| Crystal | Space group | Case | Method | Result | measured |
|---|---|---|---|---|---|
| hexagonal Pd3Ti3GeSi2 | No. 189 | -1.2% biaxial strain in the (0001) plane | r²SCAN | cell parameter a 6.372 Å; unit-cell edge length c 3.824 Å; calculated density 7.308 g/cm³; average distance from each atom to its closest neighbor 2.498 Å; shortest center-to-vertex distance in the Ti coordination polyhedron 2.676 Å; maximum first-shell bond length around titanium 3.306 Å | - |
| orthorhombic Ru2SrBaO6 | No. 44 | +0.5% biaxial strain in the (001) plane | PBE | cell parameter a 5.691 Å; b 8.037 Å; unit-cell edge length c 5.680 Å; calculated density 6.687 g/cm³; average distance from each atom to its closest neighbor 2.135 Å; shortest center-to-vertex distance in the Ba coordination polyhedron 2.652 Å | - |
| rhombohedral antimony(III) telluride | No. 166 | - | PBE+D3(BJ) | cell parameter a 4.264 Å; unit-cell edge length c 29.74 Å; calculated density 6.662 g/cm³; average distance from each atom to its closest neighbor 3.029 Å | a = 4.264, c = 30.458 Å, density 6.52 g/cm³ |
| tetragonal RuHfSr2O6 | No. 127 | +1% biaxial strain in the (001) plane | r²SCAN | cell parameter a 5.649 Å; unit-cell edge length c 8.108 Å; calculated density 7.070 g/cm³; average distance from each atom to its closest neighbor 2.136 Å; shortest center-to-vertex distance in the Ru coordination polyhedron 1.999 Å; maximum first-shell bond length around ruthenium 2.002 Å | - |
| rhombohedral CdHgCs4Te2 | No. 166 | +1% biaxial strain in the (0001) plane | PBE | cell parameter a 6.523 Å; unit-cell edge length c 31.49 Å; calculated density 4.721 g/cm³; average distance from each atom to its closest neighbor 3.930 Å; shortest center-to-vertex distance in the Hg coordination polyhedron 3.925 Å; maximum first-shell bond length around mercury 3.984 Å | - |
| monoclinic tungsten diphosphide | - | at 4.5 GPa | r²SCAN | cell parameter a 8.425 Å; b 3.160 Å; unit-cell edge length c 7.435 Å; calculated density 9.456 g/cm³; average distance from each atom to its closest neighbor 2.368 Å; shortest center-to-vertex distance in the P coordination polyhedron 2.166 Å | WP2 (alpha, monoclinic OsGe2-type, C2/m): a = 8.49, b = 3.162, c = 7.456 Å (single crystal, single-crystal X-ray diffraction, on the paper's own axes); WP2 (α, C2/m) at ambient pressure: density 9.3 g/cm³ |
| monoclinic ordered Ge1.5Si1.5N4 | No. 5 | +2.4% uniaxial strain along [001] | PBEsol | cell parameter a 9.438 Å; b 6.585 Å; unit-cell edge length c 6.734 Å; calculated density 4.682 g/cm³; average distance from each atom to its closest neighbor 1.768 Å; shortest center-to-vertex distance in the Ge coordination polyhedron 1.835 Å | - |
| orthorhombic Ti2ZrHf2N5 | No. 44 | +0.8% biaxial strain in the (100) plane | r²SCAN | cell parameter a 3.123 Å; b 4.475 Å; unit-cell edge length c 15.81 Å; calculated density 9.230 g/cm³; average distance from each atom to its closest neighbor 2.203 Å; shortest center-to-vertex distance in the Ti coordination polyhedron 2.186 Å | - |
| trigonal AlPt2Rh | No. 156 | at 10 GPa | PBEsol | cell parameter a 2.746 Å; unit-cell edge length c 8.468 Å; calculated density 15.62 g/cm³; average distance from each atom to its closest neighbor 2.546 Å; ⟨d⟩ from the Rh site to its 12 NNs 2.679 Å | - |
| monoclinic CrMoSi2 | No. 4 | - | r²SCAN | cell parameter a 4.721 Å; b 4.733 Å; unit-cell edge length c 4.722 Å; calculated density 6.426 g/cm³; average distance from each atom to its closest neighbor 2.363 Å; conventional unit cell angle β 90.72 ° | - |
| monoclinic ordered In0.75Al0.25P | No. 8 | -2.4% uniaxial strain along [001] | r²SCAN | cell parameter a 13.65 Å; b 4.131 Å; unit-cell edge length c 6.926 Å; calculated density 4.282 g/cm³; average distance from each atom to its closest neighbor 2.449 Å; shortest center-to-vertex distance in the Al coordination polyhedron 2.363 Å | - |
| Pt3Hg | Pm-3m | +1.6% biaxial strain in the (111) plane | r²SCAN | cell parameter a 4.053 Å; calculated density 19.62 g/cm³; average distance from each atom to its closest neighbor 2.829 Å; shortest center-to-vertex distance in the Pt coordination polyhedron 2.829 Å; maximum first-shell bond length around platinum 2.902 Å; (111) out-of-plane strain -2.244 % | - |
| monoclinic SnGeSi2O8 | No. 5 | +1% biaxial strain in the (010) plane | r²SCAN | cell parameter a 7.186 Å; b 7.060 Å; unit-cell edge length c 7.255 Å; calculated density 3.388 g/cm³; average distance from each atom to its closest neighbor 1.660 Å; shortest center-to-vertex distance in the Si coordination polyhedron 1.623 Å | - |
| AuCuSn2 | Pnnm | - | PBEsol | cell parameter a 5.227 Å; b 7.280 Å; unit-cell edge length c 4.308 Å; calculated density 10.09 g/cm³; average distance from each atom to its closest neighbor 2.671 Å | - |
| Bi4AsTe4I | C2/m | +1% biaxial strain in the (100) plane | PBE+D3(BJ) | cell parameter a 19.83 Å; b 4.377 Å; unit-cell edge length c 7.695 Å; calculated density 7.747 g/cm³; average distance from each atom to its closest neighbor 3.076 Å; shortest center-to-vertex distance in the I coordination polyhedron 3.273 Å | - |
| rhombohedral nickel carbonate | No. 167 | - | r²SCAN | cell parameter a 4.597 Å; unit-cell edge length c 14.62 Å; calculated density 4.420 g/cm³; average distance from each atom to its closest neighbor 1.445 Å; shortest center-to-vertex distance in the C coordination polyhedron 1.290 Å; maximum first-shell bond length around carbon 1.290 Å | a = 4.612, c = 14.735 Å (diffraction), density 4.39 g/cm³ (calcite type) |
| orthorhombic PbSn2Si | No. 25 | +0.75% uniaxial strain along [010] | PBEsol | cell parameter a 4.447 Å; b 4.544 Å; unit-cell edge length c 6.387 Å; calculated density 6.082 g/cm³; average distance from each atom to its closest neighbor 2.706 Å; shortest center-to-vertex distance in the Pb coordination polyhedron 2.711 Å | - |
| tetragonal V2CuK2O7 | No. 113 | - | PBE+U | cell parameter a 8.771 Å; unit-cell edge length c 5.526 Å | - |
| orthorhombic SnCuAg2 | No. 31 | -1% biaxial strain in the (001) plane | r²SCAN | cell parameter a 4.596 Å; b 4.958 Å; unit-cell edge length c 6.030 Å; calculated density 9.620 g/cm³; average distance from each atom to its closest neighbor 2.814 Å; shortest center-to-vertex distance in the Ag coordination polyhedron 2.807 Å | - |
| α-tin | - | - | r²SCAN | cell parameter a 6.553 Å; calculated density 5.605 g/cm³; average distance from each atom to its closest neighbor 2.837 Å | a = 6.47 Å (alpha, 286 K), density 5.76 g/cm³ (α, 293 K) |
| CsRbMg2Cl6 | P-6m2 | - | PBE | cell parameter a 7.342 Å; unit-cell edge length c 6.244 Å; calculated density 2.732 g/cm³; average distance from each atom to its closest neighbor 2.747 Å | - |
| monoclinic V2FeCuO7 | No. 5 | +0.8% biaxial strain in the (010) plane | PBEsol | cell parameter a 6.407 Å; b 8.243 Å; unit-cell edge length c 5.060 Å; calculated density 4.276 g/cm³; average distance from each atom to its closest neighbor 1.767 Å; shortest center-to-vertex distance in the Fe coordination polyhedron 1.938 Å | - |
| monoclinic In2Zn3Si3N8 | No. 6 | - | PBEsol | cell parameter a 5.652 Å; b 3.129 Å; unit-cell edge length c 10.47 Å; calculated density 5.587 g/cm³; average distance from each atom to its closest neighbor 1.843 Å; conventional unit cell angle β 92.61 ° | - |
| trigonal Nb2ZrHf3N6 | No. 156 | -2% biaxial strain in the (0001) plane | PBE | cell parameter a 3.132 Å; unit-cell edge length c 15.88 Å; calculated density 11.04 g/cm³; average distance from each atom to its closest neighbor 2.226 Å; shortest center-to-vertex distance in the Hf coordination polyhedron 2.212 Å; maximum first-shell bond length around hafnium 2.261 Å | - |
| orthorhombic ordered Zr0.25Ti0.75Si2 | No. 38 | +1.6% uniaxial strain along [010] | r²SCAN | cell parameter a 7.149 Å; b 3.631 Å; unit-cell edge length c 13.85 Å; calculated density 4.245 g/cm³; average distance from each atom to its closest neighbor 2.512 Å; shortest center-to-vertex distance in the Ti coordination polyhedron 2.594 Å | - |
| orthorhombic CoFe3 | No. 65 | -0.8% uniaxial strain along [100] | PBEsol | cell parameter a 2.762 Å; b 3.973 Å; unit-cell edge length c 7.955 Å; calculated density 8.615 g/cm³; average distance from each atom to its closest neighbor 2.413 Å; shortest center-to-vertex distance in the Fe coordination polyhedron 2.411 Å | - |
| Pt7Si4 | Imm2 | - | PBEsol | cell parameter a 3.725 Å; b 11.99 Å; unit-cell edge length c 7.125 Å; calculated density 15.42 g/cm³; average distance from each atom to its closest neighbor 2.420 Å; shortest center-to-vertex distance in the Pt coordination polyhedron 2.353 Å | - |
| monoclinic manganese phosphorus trisulfide | No. 12 | - | rev-vdW-DF2 | cell parameter a 5.994 Å; b 10.40 Å; unit-cell edge length c 6.695 Å; calculated density 3.035 g/cm³; average distance from each atom to its closest neighbor 2.149 Å; conventional unit cell angle β 107.2 ° | a = 6.077, b = 10.524, c = 6.796 Å (on the paper's own axes) |
| orthorhombic PbCdTi2 | No. 47 | +0.75% biaxial strain in the (001) plane | PBE | cell parameter a 3.107 Å; b 4.268 Å; unit-cell edge length c 6.056 Å; calculated density 8.587 g/cm³; average distance from each atom to its closest neighbor 2.967 Å; shortest center-to-vertex distance in the Pb coordination polyhedron 3.028 Å | - |
| tetragonal YNaGe2O6 | No. 123 | at 16 GPa | PBEsol | cell parameter a 3.638 Å; unit-cell edge length c 7.376 Å; calculated density 6.007 g/cm³; average distance from each atom to its closest neighbor 1.964 Å; shortest center-to-vertex distance in the Na coordination polyhedron 2.573 Å; maximum first-shell bond length around sodium 2.728 Å | - |
| orthorhombic Co2Ru2NbTa | No. 44 | -1% uniaxial strain along [010] | r²SCAN | cell parameter a 4.821 Å; b 4.957 Å; unit-cell edge length c 6.960 Å; calculated density 11.86 g/cm³; average distance from each atom to its closest neighbor 2.564 Å; shortest center-to-vertex distance in the Ta coordination polyhedron 2.835 Å | - |
| Nb2TiWO8 | Cm | -0.75% uniaxial strain along [001] | r²SCAN | cell parameter a 12.51 Å; b 3.992 Å; unit-cell edge length c 6.328 Å; calculated density 5.989 g/cm³; average distance from each atom to its closest neighbor 1.914 Å; shortest center-to-vertex distance in the Ti coordination polyhedron 1.823 Å | - |